Simulation summary

At the DFT-PBEsol level, Cd$_2$Sn$_2$HgTe$_5$ [P$\bar{1}$, no. 2] (ordered P$\bar{1}$ structure with 44% unlike-atom pairs) shows a ρ$_{calc}$ of 7.603 g/cc, an average nearest-neighbor distance of 3.010 Å, an a of 7.477 Å, a unit-cell parameter b of 7.487 Å and a lattice constant c of 11.39 Å. According to DFT-PBEsol, LuScCu$_2$O$_2$Se$_2$ [P4mm, no. 99] (at a pressure of 10 GPa) has a computed minimum direct energy gap of 1.620 eV. According to BLYP, Ti$_4$N$_3$O [Cmmm, no. 65] (keeping the Ti$_4$C$_3$O lattice) has a N(E) within ~0.2 eV of E$_F$ of 0.415 states/eV per atom. According to DFT-r2SCAN, ZrPt6Cu [P4/mmm] (at 8 GPa) has a V/N of 14.9 Å3/atom. At the DFT (LDA) level, Ba$_3$Fe$_2$SnO$_9$ [P$\bar{3}$m1, no. 164] shows a magnetic moment per atom of 0.52 μ_B/atom. According to DFT-HSE06, PbCd$_5$Se$_4$Te$_2$ [P3m1, no. 156] has a computed band gap E$_g$ of 1.10 eV. At the r²SCAN+rVV10 level, Hf4TiSe5Te5 [P3m1] (+0.75% uniaxial strain along [1-100]) shows an average lateral strain of -0.091 %. At the BEEF-vdW level, Mn$_2$FeAs [F$\bar{4}$3m, no. 216] (remark: doubtful) shows a magnetic moment per atom of 0.75 μ_B/atom. At the DFT-HSE06 level, Na$_4$SeO$_5$ [I4, no. 79] shows a ρ$_{calc}$ of 3.349 g/cc, an average nearest-neighbor distance of 1.957 Å, an a of 7.131 Å, a lattice constant c of 4.895 Å and an avg. NN distance at the Se site (5 neighbors) of 1.750 Å. According to rev-vdW-DF2, CaGe2O5 [P-1] has a computed band gap E$_g$ of 2.77 eV. At the HSEsol level, Ni$_8$Ga [I4/mmm, no. 139] shows a N(E) within ~0.2 eV of E$_F$ of 0.358 states/eV per atom, a spin polarisation of the electronic states near the Fermi level of -38.96 % and a largest local spin magnetic moment μ$_{spin}$ of 0.820 Bohr magnetons. At the PET-OMat-S (machine-learned potential) level, SrCaMgAl$_7$ [P$\bar{4}$m2, no. 115] shows a C44 of 17.42 GPa, a VRH Poisson's ratio of 0.296, a longitudinal acoustic velocity (polycrystalline average) of 5.708 km/s, a polycrystalline shear wave velocity of 3.074 km/s and a Debye temperature from elastic constants of 362.2 K. According to DFT-r2SCAN, U$_3$O$_8$ [P$\bar{3}$1m, no. 162] has a V/N of 13.6 Å3/atom. Measurements on U3O8 (P-31m) find a volume of 15.12 Å³/atom (diffraction). At the MS-B86bl level, CaFeSb2 [P4/nmm] shows a magnetic moment per atom of 0.00 μ_B/atom. According to DFT-HSE06, Sr$_2$RhFeSi$_2$ [P$\bar{4}$m2, no. 115] has a computed band gap E$_g$ of 0.00 eV. At the PET-MAD-S 1.6 (machine-learned potential) level, Ta$_3$In$_2$Te$_6$ [R32, no. 155] shows a ΔH$_f$ of -0.37 eV atom⁻¹. At the DFT-PBEsol level, ordered K$_{0.75}$Rb$_{0.25}$Cl$_2$F [I4/mmm, no. 139] shows a computed band gap E$_g$ of 2.22 eV. According to MACE-MPA-0 (machine-learned potential), Mo5RuGe2 [P-4m2] (remark: without LO-TO splitting) has a highest Γ-point phonon frequency of 254 cm⁻¹. At the DFT-PBEsol level, SnFeH [Pmma, no. 51] shows a N(E) within ~0.2 eV of E$_F$ of 0.300 states/eV per atom, a spin polarisation of the electronic states near the Fermi level of 1.82 %, a largest local spin magnetic moment μ$_{spin}$ of 1.076 Bohr magnetons, a magnetocrystalline anisotropy energy (MAE, easy axis positive) of 0.018 meV atom⁻¹, a magnetocrystalline anisotropy energy per unit volume (positive values favor an easy axis) of 0.253 MJ/m³ and an orbital moment of the most magnetic element of 0.031 Bohr magnetons. At the r²SCAN+rVV10 level, ZrTiWTe6 [P-31m] shows a ΔH$_f$ of -0.55 eV atom⁻¹. At the SOGGA level, MgZr2Pt9 [P4/mmm] shows a computed band gap E$_g$ of 0.00 eV. At the LDA+SOC level, FeB$_2$ [P6/mmm, no. 191] shows a N(E) within ~0.2 eV of E$_F$ of 0.685 states/eV per atom, a mean Fermi speed of 3.206 10⁵ m/s and a largest local spin magnetic moment μ$_{spin}$ of 0.531 Bohr magnetons. At the r²SCAN+rVV10 level, monoclinic Pb3TeSeI2 [Cm] shows a computed minimum direct energy gap of 1.562 eV. At the MACE-MPA-0 (machine-learned potential) level, Cu$_3$AsS$_3$Se [Cm, no. 8] shows a ΔH$_f$ of -0.19 eV atom⁻¹.